Simulation summary

Q: What does HSE06 give for rhombohedral KScBi2O6 (No. 146)?
A: The volume is 15.0 Å³ per atom.

Task: estimate the r²SCAN+rVV10 result for tetragonal LaBi2O4Cl (No. 123).
Answer: volume 17.6 Å³ per atom

Task: estimate the r²SCAN result for trigonal SrBi2O6 (No. 162) (under 7.5 GPa).
Answer: volume 14.8 Å³ per atom
As measured, SrBi2O6 (P-31m) at ambient pressure has a volume of 15.77 Å³/atom (diffraction).

Q: What does PBEsol give for tetragonal Ba2Au5Sb2As (No. 115)?
A: The volume is 25.3 Å³ per atom.

Q: What does r²SCAN give for hexagonal Rb2KAs (No. 194) (+0.5% isotropic strain within the (0001) plane)?
A: The volume is 41.0 Å³ per atom.

Q: What does PBEsol give for Ba3Sn2GeF18 (R32)?
A: The volume is 17.6 Å³ per atom.

Q: What does WC give for alpha-AgGaO2 (R-3m) (+1.6% uniaxial strain along [0001])?
A: The volume is 12.2 Å³ per atom.
As measured, unstrained AgGaO2 (Pna21) has a volume of 13.59 Å³/atom (293 K, diffraction).

Q: What does r²SCAN give for A15 V3Al (+0.5% isotropic strain within the (001) plane)?
A: The volume is 13.6 Å³ per atom.

Q: What does WC give for orthorhombic Ag2ZnSnS4 (No. 42)?
A: The volume is 22.7 Å³ per atom.

Q: What does rev-vdW-DF2 give for monoclinic Mo2ReS4Se2 (No. 8)?
A: The volume is 18.6 Å³ per atom.

Task: estimate the PET-OMat-S (machine-learned potential) result for Mo3Rh4Co (Cmm2).
Answer: volume 14.3 Å³ per atom

Q: What does PBEsol give for rhombohedral BaAl2TiO6 (No. 148)?
A: The volume is 13.3 Å³ per atom.

Task: estimate the r²SCAN+D3(BJ) result for ZnS2C2Te6F6 (R-3).
Answer: volume 22.5 Å³ per atom

Task: estimate the HSE06 result for Sc3TlO (Pm-3m).
Answer: volume 17.5 Å³ per atom

Task: estimate the TPSS result for AlB2-type HfB2 (No. 191) (+2% [0001] uniaxial strain).
Answer: volume 9.9 Å³ per atom
In experiments on unstrained HfB2 (P6/mmm), the volume is 9.90 Å³/atom (diffraction).

Q: What does PBEsol give for orthorhombic Si2CN4 (No. 41) (-1.5% isotropic strain within the (010) plane)?
A: The volume is 13.0 Å³ per atom.

Task: estimate the SevenNet-0 (machine-learned potential) result for rhombohedral Cu3CdO4 (No. 166).
Answer: volume 10.5 Å³ per atom

Q: What does LDA give for orthorhombic Cs3RbOI2 (No. 71) (-1% isotropic strain within the (001) plane)?
A: The volume is 40.2 Å³ per atom.

Task: estimate the r²SCAN+rVV10 result for monoclinic SnVPt2Se8 (No. 10).
Answer: volume 22.3 Å³ per atom

Task: estimate the PET-OMAD-S (machine-learned potential) result for orthorhombic V3WCN2 (No. 44) (-2.4% isotropic strain within the (010) plane).
Answer: volume 9.4 Å³ per atom

Q: What does r²SCAN give for trigonal Ti3TaAl2N2 (No. 164) (P-3m1 configuration, 0% heteroatomic pairs)?
A: The volume is 13.2 Å³ per atom.

Q: What does SevenNet-l3i5+D3(BJ) (machine-learned potential) give for trigonal InSiTe3 (No. 162) (+0.5% isotropic strain within the (0001) plane)?
A: The volume is 30.9 Å³ per atom.

Task: estimate the PBEsol result for ZnZrO3 (R3c).
Answer: volume 11.6 Å³ per atom

Q: What does rVV10 give for hexagonal NbRu3 (No. 194)?
A: The volume is 15.2 Å³ per atom.